Computed values

hexagonal YAlO3 in P63/mmc, on the r2SCAN structure by r²SCAN with independent particles and HSE06's gap, where absorption reaches 1 per μm (remark: by direct transitions alone, 0.56 eV above the indirect gap) => computed optical gap E_opt 5.91 eV
EuGa2Se4 in Fddd by revPBE => net magnetization 0.00 μB per atom
α-boron suboxide by RPBE => C33 446 GPa, C44 176 GPa, C66 225 GPa
half-Heusler HfCoSb by r2SCAN => a-axis lattice constant 6.028 Å [expt.: a = 6.038 Å]
calcium iodide in P-3m1 by r²SCAN-L => a-axis lattice constant 4.493 Å, c 7.202 Å [expt.: a = 4.48, c = 6.96 Å (diffraction)]
RbInS2 in C2/c by PBE+D3 => ΔEf -1.00 eV/atom
akimotoite (magnesium metasilicate) in R-3 by HSE06+D3 => ΔEf -2.95 eV/atom [expt.: formation enthalpy = -1509 kJ/mol (akimotoite, 298 K)]
AlSb in F-43m by BLYP => TO phonon frequency at Γ 290 1/cm [expt.: zone-centre TO phonon = 318 cm⁻¹ (ZnS structure, infrared reflectivity oscillator fit)]
orthorhombic YFeO3 in Pnma by revPBE => computed Eg 0.72 eV [expt.: band gap = 2.6 eV]
beta-SrCN2 in R-3m by HSE06 => cell volume per atom 17.2 Å3/atom [expt.: volume = 17.12 Å³/atom (293 K, diffraction)]
tetragonal WSi2 in I4/mmm by HSE06+D3 => C33 658 GPa, C44 252 GPa, C66 252 GPa [expt.: C33 = 552.3 GPa, C44 = 211.6 GPa, C66 = 217.5 GPa]
indium niobate in P2/c by rev-vdW-DF2 => a-axis lattice constant 4.869 Å, lattice parameter b 5.831 Å, c 5.175 Å, unit-cell angle β 91.01 ° [expt.: a = 4.836, b = 5.771, c = 5.144 Å (powder X-ray diffraction, on the paper's own axes)]